BiAs2InSe2Te4 (space group No. 6) was studied in r2SCAN+rVV10, where its lattice constant a equals 7.340 Å, its lattice constant b equals 4.093 Å, its lattice constant c equals 19.75 Å, its density equals 6.471 g/cm³, its mean distance to the nearest neighbour equals 2.779 Å and its β of the conventional cell equals 99.00 °.

Within PBEsol, CrZr2NbN4 (space group I-4m2) (spins ferromagnetic) is found to have a lattice constant a of 4.437 Å, a lattice constant c of 8.786 Å, a density of 7.361 g/cm³ and a mean distance to the nearest neighbour of 2.159 Å.

Within PBEsol, Al4MoNb3 (space group No. 42) is found to have a lattice constant a of 6.721 Å, a lattice constant b of 6.729 Å, a lattice constant c of 11.65 Å, a density of 6.083 g/cm³ and a mean distance to the nearest neighbour of 2.731 Å.

Sn4ZrS4Se6 (space group No. 156) was studied in r2SCAN+D3(BJ), where its lattice constant a equals 3.757 Å, its lattice constant c equals 30.47 Å, its density equals 5.208 g/cm³ and its mean distance to the nearest neighbour equals 2.645 Å.

BaP2O4H4 (space group No. 68) (-1% [001] uniaxial strain) was studied in r2SCAN+D3(BJ), where its lattice constant a equals 6.267 Å, its lattice constant b equals 14.95 Å, its lattice constant c equals 6.056 Å, its density equals 3.129 g/cm³, its mean distance to the nearest neighbour equals 1.566 Å and its shortest distance from P to its first shell of neighbours equals 1.403 Å. When BaP2O4H4 (Ccce) is measured, a = 6.239, b = 15.584, c = 6.173 Å (296 K, diffraction, on the paper's own axes). When unstrained BaP2O4H4 (phase not stated) is measured, the density is 2.9 g/cm³ (powder).

Within HSE06, TiHfSr2O6 (space group No. 123) is found to have a lattice constant a of 4.020 Å, a lattice constant c of 7.968 Å, a density of 6.418 g/cm³, a mean distance to the nearest neighbour of 2.130 Å, a shortest distance from Sr to its first shell of neighbours of 2.763 Å and a longest distance from Sr to its first shell of neighbours of 2.898 Å.

Sn4GeSiC2 (space group No. 6) was studied in r²SCAN, where its lattice constant a equals 6.441 Å, its lattice constant b equals 3.932 Å, its lattice constant c equals 7.108 Å, its density equals 5.531 g/cm³, its mean distance to the nearest neighbour equals 2.138 Å and its β of the conventional cell equals 90.83 °.

Ti5C2N3 (space group No. 71) (+1.5% biaxial strain parallel to (001)) was studied in r²SCAN, where its lattice constant a equals 3.065 Å, its lattice constant b equals 4.332 Å, its lattice constant c equals 14.99 Å, its density equals 5.095 g/cm³, its mean distance to the nearest neighbour equals 2.129 Å and its shortest distance from Ti to its first shell of neighbours equals 2.118 Å.

ZrRuSi (space group P-62m) (+4.5% uniaxial strain along [11-20]) was studied in r²SCAN, where its lattice constant a equals 6.718 Å, its lattice constant c equals 3.636 Å, its density equals 7.535 g/cm³, its mean distance to the nearest neighbour equals 2.575 Å, its shortest distance from Zr to its first shell of neighbours equals 2.725 Å and its longest distance from Zr to its first shell of neighbours equals 3.089 Å. As measured, unstrained ZrRuSi (Fe2P type, P-62m) has a = 6.684, c = 3.672 Å (298 K).

Within HSE06, Cd2Zn3STe4 (space group R3m) is found to have a lattice constant a of 4.356 Å, a lattice constant c of 53.84 Å, a density of 5.423 g/cm³, a mean distance to the nearest neighbour of 2.608 Å, a shortest distance from Te to its first shell of neighbours of 2.639 Å and a longest distance from Te to its first shell of neighbours of 2.810 Å.

Mn3P (space group No. 82) (-1.6% [001] uniaxial strain) was studied in PBEsol, where its lattice constant a equals 8.821 Å, its lattice constant c equals 4.296 Å, its density equals 7.779 g/cm³, its mean distance to the nearest neighbour equals 2.219 Å, its shortest distance from Mn to its first shell of neighbours equals 2.196 Å and its longest distance from Mn to its first shell of neighbours equals 2.776 Å. When unstrained Mn3P (Fe3P type, I-4) is measured, a = 9.178 Å (X-ray diffraction). When unstrained Mn3P (I-4) is measured, the density is 6.753 g/cm³ (X-ray).

CuSn2Sb3 (space group Cc) was studied in r²SCAN, where its lattice constant a equals 7.768 Å, its lattice constant b equals 13.43 Å, its lattice constant c equals 7.757 Å, its density equals 5.809 g/cm³, its mean distance to the nearest neighbour equals 2.638 Å and its β of the conventional cell equals 109.7 °.

C26H12S8 (space group No. 2) (pressurized to 2 GPa) was studied in rVV10, where its lattice constant a equals 5.833 Å, its lattice constant b equals 12.85 Å, its lattice constant c equals 14.88 Å, its density equals 1.848 g/cm³, its mean distance to the nearest neighbour equals 1.292 Å and its shortest distance from S to its first shell of neighbours equals 1.716 Å. As measured, C26H12S8 (P-1) has a = 6.033, b = 13.627, c = 15.26 Å (single crystal, 113 K, single-crystal X-ray diffraction, on the paper's own axes).

Within r²SCAN, Pt6Pd2Si (space group No. 71) (-1% [010] uniaxial strain) is found to have a lattice constant a of 3.933 Å, a lattice constant b of 8.157 Å, a lattice constant c of 8.328 Å, a density of 17.55 g/cm³, a mean distance to the nearest neighbour of 2.679 Å and a shortest distance from Si to its first shell of neighbours of 2.674 Å.

Within HSE06, Sn3TiO8 (space group No. 71) (-1% biaxial strain parallel to (001)) is found to have a lattice constant a of 6.213 Å, a lattice constant b of 6.594 Å, a lattice constant c of 6.701 Å, a density of 6.436 g/cm³, a mean distance to the nearest neighbour of 1.983 Å and a shortest distance from Ti to its first shell of neighbours of 1.960 Å.

Within r²SCAN, Hg4CoY5 (space group No. 123) is found to have a lattice constant a of 3.622 Å, a lattice constant c of 18.54 Å, a density of 8.919 g/cm³, a mean distance to the nearest neighbour of 3.143 Å, a shortest distance from Hg to its first shell of neighbours of 3.180 Å and a longest distance from Hg to its first shell of neighbours of 3.838 Å.